DFT results

[DD-r²SCANH with spin-orbit coupling] Sr2HfTiO6 (space group P21/c): E_g^dir − E_g (DD-r2SCANH) = 0.02 eV
[r²SCAN+rVV10] Rb2GdScO4 (space group P2/m): crystallographic density D_x = 5.68 g cm⁻³, ΔE vs. competing phases = 32 meV/atom, E_coh per atom = 5.63 eV per atom
[DFT-r2SCAN] BiZnAsO6 (space group P-31c): compression modulus = 165 GPa
[DFT-r2SCAN] dysprosium tungstate (space group R-3c): compression modulus = 49 GPa
[DFT-r2SCAN] Mn2Co3Ni (space group Cmmm): net magnetization = 2.10 μ_B/atom
[DFT-r2SCAN] Ba3CaIr2O9 (space group P63/mmc): formation energy = -2.20 eV per atom
[DFT-r2SCAN] (01-12) AuScS2 surface (space group R-3m): IP = 5.95 eV
[DFT-HSE06] Se6S (space group C2): calculated band gap = 2.56 eV
[DFT-r2SCAN] (101) BiZnO2Cl surface (space group P4mm): γ_surf = 0.56 J m-2
[DFT-r2SCAN] Ti2TaC2As2 (space group P-3m1): net magnetization = 0.00 μ_B/atom
[r²SCAN+rVV10] LiRh4In5 (space group C2/m): modulus of rigidity = 60 GPa, Young's modulus E = 157 GPa
[DFT-r2SCAN] (0001) BaAl2O(BO3)2 surface (space group R32) (remark: may be polar): γ_surf = 2.22 J m-2
[DFT-r2SCAN] (01-12) TaMn7Si8 surface (space group R3) (remark: on the Mn2Si side of (01−12), N next to Mn, H to Si): r2SCAN dissociative adsorption energy of NH3 (adjacent fragments) = -0.43 eV
[DFT-r2SCAN] YFe5As (space group P4/nmm) (remark: the magnetic order is undecided): net magnetization = 1.92 μ_B/atom
[DFT-r2SCAN] CoNi2OsRhIr2Pt3 (space group P4mm) (remark: the magnetic order is undecided): largest atom-resolved magnetic moment = 2.21 μB, μ_0M = 0.00 T, absolute value of the spin polarization at E_F = 0.00 %, energy by which FM order is favored over the best competing order = -3.9 meV per magnetic atom
[a learned potential, on a structure that the potential relaxed and DFT didn't] HgZn2BeO4 (space group Pmn21): volume after relaxation with a machine-learning interatomic potential instead of DFT = 11.25 Å^3/atom, E_f (MLIP energy and geometry, not DFT-relaxed) = -1.726 eV per atom, ML-potential decomposition energy (negative if stable, structure relaxed by the potential and not by DFT) = 75 meV/atom
[DFT-r2SCAN] NdFeB4 (space group Pbam): crystallographic density D_x = 6.52 g cm⁻³, ΔE vs. competing phases = 78 meV/atom, density of states at the Fermi level = 0.24 per eV per atom
[r²SCAN+rVV10] In4GaAs5 (space group I-4m2): formation energy = -0.36 eV per atom
[DFT-r2SCAN] (001) MgRhP surface (space group Pnma): γ_surf = 1.14 J m-2
[DFT-r2SCAN] Zr3Ni2Si3 (space group Cmcm): cell volume per atom = 15.6 Å^3/atom
[DFT-r2SCAN] (100) NdOsSi3 surface (space group I4mm): γ_surf = 1.48 J m-2
[r²SCAN+D4] CuScHfGe2Se6 (space group Pmn21): formation energy = -0.94 eV per atom
[DFT-r2SCAN] Hf4Fe4Ge7 (space group I4/mmm): largest atom-resolved magnetic moment = 2.24 μB, μ_0M = 0.00 T, absolute value of the spin polarization at E_F = 0.00 %, energy by which FM order is favored over the best competing order = -53 meV per magnetic atom
[r²SCAN+rVV10] Lu3MgAs3Te (space group P4/nmm): crystallographic density D_x = 7.98 g cm⁻³, ΔE vs. competing phases = 26 meV/atom, E_coh per atom = 4.91 eV per atom, density of states at the Fermi level = 0.06 per eV per atom
[r²SCAN+rVV10] KSrRh3PtBi4 (space group P-1), (100) surface: γ_surf = 0.79 J m-2
[r²SCAN, against HSE06's band edges] ZnGeSe3 (space group P2221), As atom occupying a Se lattice site (As_Se): depth of the donor charge transition level from the CBM = 1.94 eV, E_A − E_V = 1.35 eV, ionisation energy of the defect's deepest level with respect to the closer band edge = 1.02 eV, defect-related photoluminescence (PL) peak energy = 1.12 eV, classical carrier capture barrier ΔE_b = 1.39 eV
[r²SCAN+U] SrMn4(PO4)6 (space group C2): net magnetization = 0.00 μ_B/atom
[HSE06+D3] BaIn2SiSe2S4 (space group P31): calculated band gap = 3.01 eV
[DFT-r2SCAN] zinc oxide (space group Cmmm): cell volume per atom = 11.2 Å^3/atom; vs observed: ZnO (P63mc): volume 11.80 Å³/atom (diffraction)
[HSEsol] Y7MoSi8O28 (space group P1): calculated band gap = 3.92 eV
[DFT-r2SCAN] LaMg34B70 (space group P6/m): formation energy = -0.17 eV per atom
[DFT-r2SCAN] NdCuO3 (space group Pbcm): modulus of rigidity = 62 GPa, Young's modulus E = 161 GPa